DFT results

Formula  Symmetry  Theory  Volume [Å³/atom]  measured
beta-CuI  P-3m1  HSE06+D3  25.3  CuI (F-43m): volume 27.74 Å³/atom (diffraction)
In3Cd2Co2Sc4  P2/m  DFT (r2SCAN)  20.3  -